| Compound | Symmetry | System | lab value | Functional | Remark | Result |
|---|---|---|---|---|---|---|
| GaB3P4 | P-43m | - | - | PET-OMAD-S (machine-learned potential) | - | Vickers hardness (empirical estimate) 14.32 GPa; longitudinal speed of sound in a polycrystal 8.683 km/s; transverse speed of sound in a polycrystal 5.219 km/s; elastic Debye temperature 722.2 K |
| DyY | P-6m2 | [0001] axis strained uniaxially by +2.4% | - | DFT (LDA) | - | density of states within about 0.2 eV of the Fermi level 5.938 states/eV per atom; mean Fermi velocity 0.756 10⁵ m/s; spin polarisation near the Fermi level -72.27 %; largest spin moment on one atom 4.600 μB; energy relative to the unstrained cell 3.761 meV/atom; uniaxial stress, positive in tension 1.647 GPa |
| potassium chloride | - | - | highest zone-centre phonon 145.4 cm⁻¹ | DFT (LDA) | without LO-TO splitting | highest zone-center phonon 162 cm-1 |
| MoSeTe | R3m | +2% equibiaxial strain in (0001), other strain components zero | - | PBE+D3(BJ) | - | energy relative to the unstrained cell 9.638 meV/atom; mean in-plane stress, positive in tension 3.605 GPa |
| Mn3Sb2Ta3 | Pmm2 | (010) biaxial strain, ε = +2.4% | - | vdW-DF-cx | - | density of states within about 0.2 eV of the Fermi level 0.699 states/eV per atom; spin polarisation near the Fermi level 26.31 %; largest spin moment on one atom 2.444 μB |
| PbS4SiZn | R3m | - | - | MACE-MPA-0 (machine-learned potential) | doubtful: it includes the strain energy of another functional's geometry | formation energy -0.32 eV/atom |
| AlC2V | R3m | - | - | DFT (r2SCAN) | - | calculated smallest direct gap 1.627 eV |
| MnSi2O5 | C2/c | no spin | - | DFT (r2SCAN) | - | calculated band gap 0.00 eV |
| lanthanum oxyiodide | P4/nmm | - | - | DFT (PBEsol) | - | electron effective mass 0.75 m_e |
| CdCoO2 | P-4m2 | - | - | DFT (LDA) | not the ground state | bulk modulus 131 GPa |
| GaInSeTe | P-3m1 | - | - | r2SCAN+rVV10 | without LO-TO splitting | highest zone-center phonon 257 cm-1 |
| GeNi3PdSi3 | Pm | - | - | DFT (PBE) | - | density of states within about 0.2 eV of the Fermi level 0.335 states/eV per atom |
| Al2As2GaInSb2 | Pm | - | - | DFT (r2SCAN) | - | volume 27.5 Å³/atom |
| Br5KSn2 | I4/mcm | - | - | GLLB-SC | - | calculated smallest direct gap 4.090 eV |
| ScGa3O6 | Cm | +3% biaxial strain in the (001) plane | - | DFT (PBEsol) | - | longest distance from O to its first shell of neighbours 2.188 Å; strain normal to the (001) plane -1.741 % |
| sodium bismuth sulfide | I4_1/amd | (001) biaxial strain, ε = +2% | - | DFT (PBEsol) | - | volume 23.7 Å³/atom |
| BST50 | Imm2 | (001) biaxial strain, ε = -1.5% | - | rigid-ion Morse (force field) | doubtful | energy relative to the unstrained cell 6.327 meV/atom; mean in-plane stress, positive in tension -5.549 GPa |
| barium selenide | Fm-3m | keeping the BaTe lattice | - | DFT (LDA) | - | shear modulus (Hill average) 17.66 GPa; Young's modulus (Hill average) 41.26 GPa; elastic constant C11 45.29 GPa; elastic constant C12 8.44 GPa; elastic constant C44 17.17 GPa |
| Bi2BrIO2 | P4mm | - | - | PBE+D3 | without LO-TO splitting | highest zone-center phonon 438 cm-1 |
| Se5Te3W4 | Pm | - | - | DFT (LDA) | - | calculated band gap 0.81 eV |
| GaInS2 | - | 2D sheet | - | revPBE | doubtful | electron affinity 4.24 eV |
| Co3Pd | P-6m2 | - | - | DFT (PBEsol) | - | density of states within about 0.2 eV of the Fermi level 0.977 states/eV per atom; mean Fermi velocity 3.043 10⁵ m/s; spin polarisation near the Fermi level -68.15 %; largest spin moment on one atom 1.838 μB |
| As3In4Sb | Cm | [100] axis strained uniaxially by -0.8% | - | SCAN | - | calculated band gap 0.00 eV |
| high tridymite (silica) | - | [0001] axis strained uniaxially by +1.6% | - | RPBE | - | lowest optical phonon at the zone centre (negative if imaginary) -114.2 cm⁻¹ |